Computed values

When TaNbW2Co8 (P3m1) (-4.5% uniaxial strain along [1-100]) is calculated with PET-OMat-S (machine-learned potential), the volume is 12.1 Å^3/atom. We ran BEEF-vdW on orthorhombic SrYMg4Pt2 (Amm2) and found that its N(E) within ~0.2 eV of EF is 0.590 states/eV per atom. We ran DFT (PBEsol) on orthorhombic W2Ru5Ni (Amm2) (+1% biaxial strain parallel to (001)) and found that its N(E) within ~0.2 eV of EF is 0.700 states/eV per atom, its strain energy Es is 5.195 meV atom⁻¹ and its average in-plane normal stress (+ tensile, − compressive) is 6.018 GPa. We ran DFT (PBEsol) on orthorhombic TiMo7 (Cmmm) and found that its N(E) within ~0.2 eV of EF is 0.698 states/eV per atom. We ran BEEF-vdW on tetragonal La2NiO4 (I4/mmm) (strained +1.8% in shear between [100] and [001]) (remark: not the ground state; doubtful) and found that its shear stress τ is 1.042 GPa. We ran r2SCAN meta-GGA on Zr8C4S (P-4m2) and found that its crystallographic density Dx is 6.090 g/cm³, its mean NN distance is 2.275 Å, its cell length a is 4.773 Å, its lattice parameter c is 9.693 Å and its mean bond length between the S site and its 6 nearest neighbours is 2.465 Å. When orthorhombic SO2 (Aea2) (+1.6% [100] uniaxial strain) is calculated with r²SCAN+D3(BJ) (remark: doubtful: two programs disagree under rev-vdW-DF2), the volume is 17.0 Å^3/atom. Experimentally, unstrained SO2 (Aea2) has a volume of 18.45 Å³/atom (143 K, diffraction). When monoclinic C6H4Br2O2Se (Pc) (at 0.5 GPa) is calculated with rVV10 (remark: without LO-TO splitting), the top zone-centre optical mode is 3059 cm⁻¹. We ran HSE06 hybrid DFT on tetragonal W3Pt2Ni (P4/mmm) and found that its compression modulus is 317 GPa. We ran r2SCAN meta-GGA on cubic Nb12As3P (Fm-3) and found that its crystallographic density Dx is 8.561 g/cm³, its mean NN distance is 2.620 Å, its cell length a is 10.21 Å and its mean bond length between the Nb site and its 14 nearest neighbours is 2.966 Å. When orthorhombic Au2SnS2Se (Cmc21) is calculated with DFT (PBEsol), the crystallographic density Dx is 7.074 g/cm³, the mean NN distance is 2.370 Å, the lattice constant b is 7.990 Å, the lattice parameter c is 6.642 Å and the mean bond length between the Au site and its 4 nearest neighbours is 2.818 Å. When hexagonal Pd5Ni (P-62m) is calculated with HSEsol, the calculated electronic band gap is 0.00 eV. We ran DFT (PBEsol) on hexagonal La3Pt2AuIn3 (P-62m) and found that its volume is 23.6 Å^3/atom. When Y2Ru3Ag (R-3m) is calculated with r2SCAN meta-GGA, the volume is 18.4 Å^3/atom. When rhombohedral Pb3Zn2STe4 (R3m) is calculated with optPBE-vdW, the volume is 31.8 Å^3/atom. We ran PET-OMat-S (machine-learned potential) on PdFe8Pt (Cmmm) and found that its E_f is 0.02 eV/atom. We ran r2SCAN meta-GGA on trigonal KLaFeCl6 (P312) and found that its E_f is -2.03 eV/atom. We ran PET-OMat-S (machine-learned potential) on InAlAs2 (P3m1) and found that its volume is 26.5 Å^3/atom. We ran DFT (PBEsol) on Fe2PtNiN (P4/mmm) and found that its compression modulus is 246 GPa. When orthorhombic TaNb3W2Mo6 (Immm) (at 3 GPa) is calculated with DFT (PBEsol), the volume is 15.8 Å^3/atom. When triclinic C10H8BrNO2S (P-1) is calculated with HSE06+D3 (remark: doubtful), the directionally averaged hole effective mass (harmonic mean) is 2.891 m_e. We ran PBEsol+D3 on orthorhombic InAgO (Cmme) and found that its N(E) within ~0.2 eV of EF is 0.105 states/eV per atom. We ran MEAM (force field) on hexagonal Co3Cu (P-6m2) (+1.6% biaxial strain parallel to (0001)) and found that its strain energy Es is 5.580 meV atom⁻¹ and its average in-plane normal stress (+ tensile, − compressive) is 4.804 GPa. We ran DFT-LDA on cubic AlSb (Pa-3) and found that its volume is 25.7 Å^3/atom. Experimentally, AlSb (F-43m) has a volume of 28.86 Å³/atom (diffraction). We ran DFT-LDA on orthorhombic MoPdPt (Cmmm) and found that its volume is 14.5 Å^3/atom. We ran BLYP on tetragonal MgIn2SnN4 (I-42m) and found that its calculated electronic band gap is 0.19 eV. We ran HSEsol on NdPd2Sn2 (I4/mmm) (-1% uniaxial strain along [100]) and found that its net magnetization is 0.63 Bohr magnetons per atom. When C34H26 (P-1) is calculated with SCC-DFTB+LJ (tight binding), the calculated lowest direct band-gap energy E_dir is 2.337 eV. When monoclinic La2TaNbO8 (C2) (-1.6% biaxial strain parallel to (100)) is calculated with SevenNet-l3i5 (machine-learned potential), the strain energy Es is 3.714 meV atom⁻¹ and the average in-plane normal stress (+ tensile, − compressive) is -2.761 GPa. We ran r2SCAN meta-GGA on tetragonal Hf5Ru3 (P4/mmm) and found that its crystallographic density Dx is 13.79 g/cm³, its mean NN distance is 2.798 Å, its cell length a is 3.241 Å, its lattice parameter c is 13.71 Å and its average Hf-site bond length (first coordination sphere) is 3.054 Å. When trigonal ZnHgSSe (P3m1) (-3% biaxial strain parallel to (10-10)) is calculated with vdW-DF-C09, the effective mass of electrons is 0.06 m_e. We ran MACE-MPA-0 (machine-learned potential) on tetragonal LaYAl2O6 (P4/mmm) and found that its elastic stiffness coefficient c44 is 136.0 GPa, its νH is 0.238, its longitudinal acoustic velocity (polycrystalline average) is 7.817 km s⁻¹, its transverse wave speed cT in a polycrystalline solid is 4.583 km s⁻¹ and its Debye temperature ΘD from the average sound velocity is 686.8 K.